Computed values

Task: estimate the DFT-LDA result for NaO (P-62m) (-0.8% biaxial strain in the (11-20) plane).
Answer: volume 11.3 Å³ per atom
As measured, unstrained NaO (P-62m) has a volume of 12.40 Å³/atom (diffraction).